| Crystal | Space group | Case | Method | Remark | Result | experiment |
|---|---|---|---|---|---|---|
| Rb2Li2ThO4 | C2/m, #12 | +1.5% isotropic strain within the (010) plane | DFT-HSE06 | - | computed minimum direct band gap 4.991 eV | - |
| WMo2 | Fmmm, #69 | in the NbMo2 lattice | vdW-DF2 | - | minimum optical phonon frequency ω_min at the Γ point (imaginary modes negative) 112.6 1/cm | - |
| Hf2RuPd | Fm-3m, #225 | - | DFT-HSE06 | - | elastic constant C44 68.52 GPa; Poisson's ratio (Voigt–Reuss–Hill average) 0.379; polycrystalline longitudinal sound velocity 4.288 km/s; polycrystalline shear wave velocity 1.895 km/s; Debye temperature (elastic) 244.9 K | - |
| ZrRuIrSi2 | I-4m2, #119 | - | DFT-PBEsol | without LO-TO splitting | highest-frequency Γ mode without LO–TO splitting 536 1/cm | - |
| Be2Cd2SeTe3 | Amm2 | - | r2SCAN+SOC | - | ΔHf -0.51 eV per atom | - |
| CuY3N2S2 | P-4m2, #115 | - | DFT-PBEsol | - | minimum optical phonon frequency ω_min at the Γ point (imaginary modes negative) 42.78 1/cm | - |
| Ga4N3As | P3m1, #156 | +1.5% isotropic strain within the (10-10) plane | DFT-HSE06 | - | computed band-gap energy 0.00 eV | - |
| OsGa3 | P4_2/mnm, #136 | +1.2% isotropic strain within the (001) plane | DFT-HSE06 | - | computed minimum direct band gap 1.441 eV | - |
| ZrVSi | P4/nmm, #129 | - | DFT-HSE06 | - | volume per atom 16.1 A^3/atom | volume 16.41 Å³/atom (diffraction) |
| TiAs2S6 | R3, #146 | -0.75% isotropic strain within the (0001) plane | rVV10 | without LO-TO splitting | highest-frequency Γ mode without LO–TO splitting 376 1/cm | - |
| Cd5OSe4 | I-4m2 | - | DFT-PBEsol | doubtful: the gap is so narrow that the bands may be inverted | electron band mass 0.03 m_0 | - |
| TaPt2Ag | P4/mmm, #123 | - | PET-OMat-S (machine-learned potential) | - | B0 187 GPa | - |